Calculated properties

formula & space group & case & theory & remark & result & measured \\
\hline
HfTiC2 & R-3m & neutral Ti vacancy, 28-atom cell, from the pure elements & MACE-MPA-0 (machine-learned potential) & - & E_form 7.78 eV & - \\
ordered Ta₀.₅Nb₀.₅C & P3m1, trigonal & Sn_Ta defect, 1 in 9 & LAK & doubtful: it includes the strain energy of another functional's geometry & substitutional energy 3.25 eV & - \\
As₄P₃I₃ & Cm, monoclinic & 2D sheet, 1 layer & RPBE+D3 & doubtful: it includes the strain energy of another functional's geometry & ΔEf 0.03 eV/atom & - \\
K2RhF6 & P-3m1 & neutral K vacancy, 27-atom cell & HSE06 hybrid DFT & - & total spin magnetic moment of the cell 4 μ_B; maximum site-projected spin moment 0.762 μ_B & - \\
TiCoLi₂O₄ & C2/m, monoclinic & - & r2SCAN meta-GGA & doubtful: it includes the strain energy of another functional's geometry & ΔEf -2.40 eV/atom & - \\
GaBaGeH & Cm, monoclinic & La_Ba defect, under +4.5% of biaxial strain in the (11-20) plane, 11.1% La & DFT (PBE) & - & lattice constant a 7.917 Å; b lattice parameter 4.294 Å; unit-cell edge length c 5.465 Å; mean dopant–neighbour distance over the 3 closest atoms 2.405 Å; volume change per atom -0.450 % & - \\
NbTiSi₄ & F222, orthorhombic & - & r2SCAN meta-GGA & - & electronic DOS in a window of about ±0.4 eV centered on the Fermi energy 0.266 states/eV per atom & - \\
thortveitite (Sc2Si2O7) & C2/m & - & rigid-ion Morse (force field) & - & volume per atom 11.7 Å³/atom & volume 11.47 Å³/atom (diffraction) \\
Hf₃SSe₅ & P3m1, trigonal & V_Hf⁰ defect (site 3 of 3), 63-atom cell & HSE06+D3(BJ) & doubtful: the moment doesn't fit the electron count, so bands are partly filled on this k-mesh & total spin magnetic moment of the cell 3 μ_B; maximum site-projected spin moment 0.287 μ_B & - \\
(100)-oriented Al₂NiNb surface & I4̄m2, tetragonal & 3.8 Å film & DFT (PBE) & doubtful & electronic DOS in a window of about ±0.2 eV centered on the Fermi energy 0.627 states/eV per atom & - \\
rock-salt ScAs & - & Cuᵢ⁰ defect, 32-atom cell & r2SCAN meta-GGA & - & electronic DOS in a window of about ±0.4 eV centered on the Fermi energy 0.153 states/eV per atom & - \\
KTiPBr & R3m & (11-20) surface, 5.7 Å film & DFT-LDA & doubtful: the cells may differ in a second way, such as a distortion that only some of them made, so their differences needn't come from the stated change & magnetization M 0.08 μB per atom & - \\
W2Mo2Se7Te & Pm & sheet, 1 layer & PBE+D3(BJ) & - & cleaving energy 0.56 J/m² & - \\
CsKGe2I6 & R3m & - & PET-OMAD-S (machine-learned potential) & - & volume per atom 40.6 Å³/atom & - \\
Al₂GaN₃ & R3, rhombohedral & B_Ga defect (site 1 of 2), 1 in 8 & DFT (PBE) & - & computed widest band gap in the vicinity of the Fermi level 3.282 eV; computed energy of the lowest unoccupied state relative to the highest occupied state 3.282 eV & Al2GaN3 (alloy, P63mc): band gap 4.87 eV (film, optical transmittance and reflectance) \\
AlCuRhNi & Pmm2, orthorhombic & - & MACE-MPA-0 (machine-learned potential) & - & volume per atom 12.7 Å³/atom & - \\